Calculated properties

orthorhombic Rh₂Ni (001) [Pmmn], 15.5 Å thick; DFT-HSE06; magnetic moment per atom: 0.89 μB per atom
tetragonal Ta₅Rh₄Pd (101) [P4/mmm], 5.6 Å thick; vdW-DF-C09; work function Φ: 4.15 eV
rutile GeO₂ [P4₂/mnm], Zn dopant on a Ge site, 1 in every 16 substituted; r²SCAN+rVV10 (remark: doubtful: the moment doesn't fit the electron count, so bands are partly filled on this k-mesh); calculated largest energy gap near the Fermi level: 2.433 eV; calculated ε(lowest unoccupied) − ε(highest occupied): 0.000 eV [experiment: undoped GeO2 (rutile, P42/mnm): band gap = 4.68 eV]
rhombohedral Hf₂Nb₂WC₅ [R3m]; r²SCAN+SOC; electronic DOS in a window of about ±0.4 eV centered on the Fermi energy: 0.273 states/eV per atom
Ag2SbF8 [C2/m], (100) surface, 10.0 Å film; r²SCAN+D3(BJ); electronic DOS in a window of about ±0.2 eV centered on the Fermi energy: 0.301 states/eV per atom
tetragonal Mg₂Ga₅ [I4/mmm]; DFT-HSE06; electronic DOS in a window of about ±0.4 eV centered on the Fermi energy: 0.209 states/eV per atom
orthorhombic Mg₃Y₂Co₂ (100) [Cmmm], 9.3 Å thick; PET-OMat-S (machine-learned potential); surface formation energy: 1.07 J m⁻²
rhombohedral Pb₄SnS₂Se₃ [R3m], Cl dopant on a Se site (site 3 of 3), 1 in every 12 substituted; PET-MAD-S 1.6 (machine-learned potential); substitutional energy: -0.51 eV
L12 Fe3Ga [Pm-3m]; HISS; electronic DOS in a window of about ±0.4 eV centered on the Fermi energy: 0.511 states/eV per atom; spin polarization P close to the Fermi level: -55.36 %; highest spin moment of any atom: 3.029 Bohr magnetons [experiment: Fe3Ga (Fm-3m): ordered moment = 1.5 μB (for Fe, 298 K, site A)]
PtAuBi2 [R-3m]; PET-OMAD-S (machine-learned potential) (remark: doubtful: it relaxed to a cell whose proportions differ from the given one's by over 8%); lowest q = 0 optical phonon frequency ν_opt (minus sign if imaginary): 61.43 cm^-1
tetragonal SrPt₂GaAl (100) [I4̄m2], 10.5 Å thick; DFT-PBEsol; electronic DOS in a window of about ±0.2 eV centered on the Fermi energy: 0.473 states/eV per atom
HgZn5Te6 [R3], neutral Zn-on-Te antisite (site 2 of 4), 24-atom cell; DSH (remark: doubtful); total spin moment per cell: 2 Bohr magnetons; highest spin moment of any atom: 0.201 Bohr magnetons
orthorhombic Mg₄La₂IrRh [Amm2], Ca dopant on a Mg site (next to 2 Ir, 5 La, 4 Mg and 1 Rh), 1 in every 12 substituted; r²SCAN+SOC (remark: doubtful: it includes the strain energy of another functional's geometry); substitutional energy: 0.52 eV
cubic ZrPtPdIn [F4̄3m]; DFT-PBEsol; ΔHf: -0.80 eV/atom
ScZrNi4Al2 [P-6m2], Ga substituting for Al, 12.5% Ga; DFT-r2SCAN (remark: doubtful: differences from other cells or methods may come from unequal k-meshes, smearings or other settings); electronic DOS in a window of about ±0.4 eV centered on the Fermi energy: 0.615 states/eV per atom
cubic Ba₄LaSn₃O₁₂ [Im3̄m], neutral Ba vacancy, 40-atom host supercell; BEEF-vdW; electronic DOS in a window of about ±0.4 eV centered on the Fermi energy: 0.737 states/eV per atom
orthorhombic GaAlS₃ [Cmc2₁]; PET-OMat-S+D3(BJ) (machine-learned potential); bulk elastic modulus: 42 GPa
Cd3Zn4Te7 [P1], As substituting for Te (site 3 of 7), 1 in 14; DFT-HSE06; calculated largest energy gap near the Fermi level: 1.549 eV; calculated ε(lowest unoccupied) − ε(highest occupied): 0.000 eV
BaNiSiGe [Pm]; N12 (remark: doubtful: it includes the strain energy of another functional's geometry); excess enthalpy over a mechanical mixture of Cmcm BaNiGe₂ and Cmcm BaNiSi₂: 8.472 meV per atom
tetragonal Zr₄RuPd [P4/mmm]; MVS; electronic DOS in a window of about ±0.4 eV centered on the Fermi energy: 0.736 states/eV per atom
MoAl, (100) film, about 8 Å thick, with Pt for the outermost Al; DFT (LDA); work function Φ: 4.43 eV
tetragonal MoCo₈ (001) [I4/mmm], 5.2 Å thick; BEEF-vdW (remark: doubtful); calculated bandgap energy: 0.00 eV
Sc2Br2Cl [C2/m], neutral Br vacancy (3-fold site), 30-atom cell; rVV10; total spin moment per cell: 1 Bohr magnetons; highest spin moment of any atom: 0.168 Bohr magnetons
tetragonal Ni₂B [I4/mcm]; BEEF-vdW; calculated bandgap energy: 0.00 eV [experiment: band gap = 0 eV (metallic, no gap)]
Zr3ZnO [Cmcm], (110) surface, 12.9 Å film; BEEF-vdW; work function Φ: 3.62 eV
PtNi3Cu2Al4 [P3m1]; rMS-RPBEl; electronic DOS in a window of about ±0.4 eV centered on the Fermi energy: 0.479 states/eV per atom
monoclinic ScHfTe₄ [P2/m], Zr dopant on a Hf site, 1 in every 4 substituted; r²SCAN+D3(BJ); electronic DOS in a window of about ±0.4 eV centered on the Fermi energy: 0.376 states/eV per atom
Ag2CuInSe4 [I-42m], (100) surface, 7.1 Å film; r²SCAN+SOC (remark: doubtful: it includes the strain energy of another functional's geometry); surface formation energy: 0.19 J m⁻²
rhombohedral Ca₄Pd₂Au [R3̄m], neutral Au antisite on the Pd site, 28-atom host supercell; HSE12s; electronic DOS in a window of about ±0.4 eV centered on the Fermi energy: 0.424 states/eV per atom
tetragonal Zr₄Ru₅Ga [P4/mmm]; DFT-r2SCAN; lattice parameter a: 3.236 Å; unit cell dimension c: 15.85 Å
VSnS2Se2 [Cm], N substituting for Se (next to 1 Sn and 2 V), 1 in 12; SevenNet-0 (machine-learned potential) (remark: doubtful: it includes the strain energy of another functional's geometry); substitutional energy: 0.99 eV
cubic Hf₃N₄, Pd dopant on a Hf site, doped with 16.7% palladium; WC; calculated largest energy gap near the Fermi level: 0.272 eV; calculated ε(lowest unoccupied) − ε(highest occupied): 0.154 eV [experiment: undoped Hf3N4 (I-43d): band gap = 1.8 eV (at an unstated temperature, by x-ray absorption and emission)]